HSE06+D3(BJ) gives antifluorite Na2Se (ε_[001] = -1.5%, uniaxial) a calculated band gap of 3.03 eV.

r2SCAN meta-GGA predicts that trigonal W2Ta [P-3m1] has a calculated band gap of 0.00 eV.

HSE06@PBE predicts that rock-salt AgCl (at 2 GPa) has a calculated band gap of 2.35 eV. In experiments on AgCl (Fm-3m) at ambient pressure, the band gap is 3.25 eV.

HSE06@PBE gives NaCl-type CsBr a calculated band gap of 5.56 eV. When CsBr (Pm-3m) is measured, the band gap is 7.18 eV.

HSE06@PBE predicts that tetragonal CdZn2Se3 [I-4m2] has a calculated band gap of 1.89 eV.

r2SCAN meta-GGA predicts that Hf2CN [R-3m] has a calculated band gap of 0.00 eV.

r2SCAN meta-GGA gives antifluorite Sr2Si a calculated band gap of 0.50 eV.

PW91 predicts that hexagonal Be [P63/mmc] has a calculated band gap of 0.00 eV. Measurements on Be (P63/mmc) find a band gap of 0 eV (a metal, no gap).

HSE06 hybrid DFT predicts that BAlN2 [R-3m] has a calculated band gap of 3.89 eV.

DFT (PBEsol) predicts that monoclinic AgCuAl2 [P2/m] has a calculated band gap of 0.00 eV.

GW (G0W0 from PBE) gives α-alane (AlH3) a calculated band gap of 4.53 eV. Experiment gives AlH3 (R-3c) an optical gap of 3.72 eV (powder, UV-vis diffuse reflectance absorption edge).

PBE0@PBE predicts that antifluorite Li2O (at 10 GPa) has a calculated band gap of 7.57 eV. Experimentally, Li2O (Fm-3m) at ambient pressure has a band gap of 8.0 eV.

HSE06@PBE predicts that trigonal SrAlSiH [P3m1] has a calculated band gap of 1.04 eV. Experiment gives SrAlSiH (P3m1) an optical gap of 0.63 eV (at an unstated temperature, by optical absorption).

PBE0@PBE predicts that fluorite-type SrCl2 ((110) plane strained biaxially by +0.5%) has a calculated band gap of 7.43 eV. In the lab, unstrained SrCl2 (Fm-3m) shows a band gap of 7.5 eV.

PW91 predicts that B1 InN (remark: doubtful: so small a gap may close between the k-points) has a calculated band gap of 0.03 eV. In experiments on InN (phase not stated), the band gap is 0.7 eV (approximate, revised value).

AM05 predicts that rhombohedral LiN3 [R-3m] has a calculated band gap of 3.74 eV.

DFT (PBE) predicts that fluorite-type PtGa2 (at 4 GPa) has a calculated band gap of 0.00 eV. In the lab, PtGa2 (CaF2 type, Fm-3m) at ambient pressure shows a band gap of 0 eV (a metal, no gap).

AM05 gives GaF3 [R-3c] a calculated band gap of 5.06 eV. In experiments on it, the band gap is 9.6 eV (rhombohedral).

GW (G0W0 from PBEsol) gives cubic SrS [Fm-3m] (in the CaS lattice) a calculated band gap of 3.21 eV. As measured, unstrained SrS (face-centred cubic, Fm-3m) has a band gap of 4.3 eV.

r2SCAN meta-GGA predicts that cubic LiMgPdSb [F-43m] has a calculated band gap of 0.00 eV.

DFT (PBE) gives rutile HfO2 [P42/mnm] a calculated band gap of 3.90 eV. Measurements on HfO2 (phase not stated) find a band gap of 5.8 eV.

DFT-LDA gives CuAu-ordered In0.5Ga0.5P a calculated band gap of 0.95 eV. Experimentally, In0.5Ga0.5P (phase not stated) has a band gap of 1.8 eV.

r2SCAN meta-GGA predicts that tetragonal LaC2 [I4/mmm] (ε_[110] = -1%, uniaxial) has a calculated band gap of 0.00 eV. Measurements on unstrained LaC2 (I4/mmm) find a band gap of 0 eV (a metal, no gap).

optB88-vdW predicts that CrB-type YSi [Cmcm] has a calculated band gap of 0.00 eV. Measurements on it find a band gap of 0 eV (metallic, no gap).